Computed values

Calculations on CdAlAsS (space group No. 160) with AK13 yield a CBM effective mass of 0.26 m₀. With DFT-HSE06, we obtain for NaLiSc$_{2}$Te$_{4}$ (space group No. 82) (in the unit cell of NaLiGa$_{2}$Te$_{4}$) an average nearest-neighbor distance of 2.736 Å and a mean Sc-site bond distance (CN = 4) of 2.740 Å. Calculations on La$_{3}$Zn$_{2}$Sn (space group No. 123) with DFT-r2SCAN yield a bulk resistivity × MFP, c direction of 21.92 10⁻¹⁶ Ω m². Calculations on Mg2Cd3SeS4 (space group Cm) with SCAN+rVV10 yield a harmonic average of the effective mass of holes over crystal directions of 0.508 m₀. Calculations on CaB$_{2}$HfO$_{6}$ (space group No. 167) with MACE-MPA-0 (machine-learned potential) yield a lowest optical-branch frequency at the BZ center (negative for an imaginary mode) of 49.78 cm^-1. With DFT-PBEsol, we obtain for Cs$_{2}$NaAlH$_{6}$ (space group No. 225) a static ε$_{r}$ of 9.2. Calculations on CoRh2Zn (space group Cmmm) (on the lattice of IrRh2Zn) with DFT-PBEsol yield an average nearest-neighbor distance of 2.666 Å and a mean Co-site bond distance (CN = 12) of 2.677 Å. With MGGAC, we obtain for AgAl$_{3}$Bi$_{2}$Te$_{2}$ (space group No. 115) a calculated VBM–CBM gap of 1.31 eV. With PET-OMAD-S (machine-learned potential), we obtain for half-Heusler TiIrAs (space group F-43m) (at 4 GPa) a volume of 16.6 A^3/atom. Calculations on YTlSSe (space group No. 187) with r2SCAN+rVV10 yield a volume of 27.1 A^3/atom. With SevenNet-l3i5 (machine-learned potential), we obtain for SrBi2S6 (space group P-31m) (-1% uniaxial strain along [1-100]) a lowest optical-branch frequency at the BZ center (negative for an imaginary mode) of 49.26 cm^-1. With DFT-HSE06, we obtain for MnCo (space group Pm-3m) (+2.4% biaxial strain in the (110) plane) (remark: doubtful) a volume of 14.2 A^3/atom. Calculations on NbVW (space group I4mm) with DFT-r2SCAN yield a density of states within about 0.2 eV of the Fermi energy of 1.056 states/eV per atom and a Fermi velocity averaged over the Fermi surface of 4.428 10⁵ m/s. With DFT-PBEsol, we obtain for CaMgGe3 (space group Pmn21) a volume of 24.3 A^3/atom. With DFT-r2SCAN, we obtain for CaNi (space group No. 194) a calculated VBM–CBM gap of 0.00 eV. With DFT-r2SCAN, we obtain for YSc$_{2}$ (space group No. 166) a ρλ figure of merit for basal-plane transport of 12.63 10⁻¹⁶ Ω m² and a bulk resistivity × MFP, c direction of 13.05 10⁻¹⁶ Ω m². Calculations on In2O3 (space group Pbcn) (-0.75% uniaxial strain along [010]) with DFT-PBEsol yield a calculated VBM–CBM gap of 0.92 eV. In experiments on unstrained In2O3 (Ia-3), the band gap is 2.72 eV (single crystal, indirect, optical absorption). With DD-r2SCANH, we obtain for Tl$_{2}$ZrCl$_{4}$IBr (space group No. 8) ((001)-plane biaxial strain: +4.5%) a calculated minimum direct band gap of 4.720 eV. Calculations on Ag2CdSiS4 (space group Pmn21) (+1.2% shear strain between [010] and [100]) with PBEsol+D3(BJ) yield a calculated minimum direct band gap of 1.286 eV. Experiment gives unstrained Ag2CdSiS4 (Pmn21) a band gap of 2.56 eV (powder, diffuse reflectance). Calculations on FrRbAg2Te2 (space group C2/m) with SG4 yield a volume of 35.2 A^3/atom. Calculations on TiAu4 (space group I4/m) with DFT-HSE06 yield a density of states within about 0.2 eV of the Fermi energy of 0.336 states/eV per atom. Calculations on B$_{2}$CTe (space group No. 122) with DFT-HSE06 yield a calculated minimum direct band gap of 0.980 eV. Calculations on NiAuSn$_{4}$ (space group No. 123) with DFT-r2SCAN yield a ρ$_{ab}$ (phonon-limited, 300 K) of 13.89 μΩ cm, a c-axis electron-phonon resistivity at 300 K of 14.77 μΩ cm, a total EPC strength λ of 0.499 and a mean free path of electrons at 300 K of 8.437 nm. Calculations on Ga$_{2}$NAs (space group No. 115) (strained +4.5% in shear between [110] and [001]) with DFT-r2SCAN (remark: without LO-TO splitting) yield a maximum zone-center phonon frequency (no LO-TO splitting) of 526 cm^-1. With mBEEF, we obtain for Hg2SeTe (space group R3m) a density of states within about 0.2 eV of the Fermi energy of 0.452 states/eV per atom and a Fermi velocity averaged over the Fermi surface of 4.951 10⁵ m/s. With DFT-r2SCAN, we obtain for Al$_{6}$WO$_{12}$ (space group No. 148) (6 GPa) a relative change in volume ΔV/V$_{0}$ of -2.347 %. Calculations on Pt$_{5}$In (space group No. 189) ((0001)-plane biaxial strain: +1.6%) with DFT-r2SCAN yield a volume of 16.2 A^3/atom. With DFT-PBEsol, we obtain for Ca$_{2}$AgCuS$_{4}$ (space group No. 12) a lowest optical-branch frequency at the BZ center (negative for an imaginary mode) of 41.01 cm^-1. With DFT-r2SCAN, we obtain for ScSnTe (space group No. 129) (1 GPa) a volume of 24.9 A^3/atom. Calculations on Be$_{4}$SO$_{3}$ (space group No. 38) (+2% (001) biaxial strain, out-of-plane dimension fixed) with DFT-HSE06 yield a calculated minimum direct band gap of 4.212 eV. Calculations on dolomite-type SrMgC$_{2}$O$_{6}$ ((0001)-plane biaxial strain: +1%) with DFT-PBEsol yield a volume of 11.5 A^3/atom. Calculations on InGaN$_{2}$ (space group No. 10) with DFT-PBEsol (remark: doubtful: the gap is so narrow that the bands may be crossed or inverted) yield a calculated VBM–CBM gap of 0.07 eV. Measurements on In0.5Ga0.5N (alloy, wurtzite, P63mc) find a band gap of 1.75 eV (film, 295 K, optical absorption).